## CoAs (cobalt arsenide) (Pnma)
GGA-PBE results
volume: 13.5 Å³ per atom
measured: volume = 13.52 Å³/atom (diffraction)

## Ba$_2$STe (R$\bar{3}$m), -0.75% biaxial strain in the (0001) plane
GGA-PBEsol results
lowest optical phonon at the zone centre (negative if imaginary): 72.72 cm⁻¹

## Hf$_2$TaNbC$_4$ (Imm2)
GGA-PBEsol results
remark: doubtful: it includes the strain energy of another functional's geometry
energy relative to the P4/mmm order: 0.867 meV/atom

## Fe$_4$Pd$_7$Cu$_{17}$ (P4/mmm)
GGA-PBE results
calculated gap between filled and empty bands at the mesh's k-points, which can be wider than the band gap (0 if under 0.1 eV): 0.00 eV

## InAlGaP$_3$ (Cm)
DFT-LDA results
hole mass (harmonic mean over directions): 0.290 m_e

## Al$_2$PSb (P$\bar{4}$m2)
PBE0 results
calculated smallest direct gap: 1.950 eV

## beta-magnesium arsenide (P$\bar{3}$m1)
LAK results
remark: doubtful: it includes the strain energy of another functional's geometry
formation energy: -0.62 eV per atom
measured: Mg3As2 (phase not stated): formation enthalpy = -371.5 kJ/mol (298 K)

## MoAs (molybdenum monoarsenide) (I4$_1$md)
GGA-PBEsol results
formation energy: -0.25 eV per atom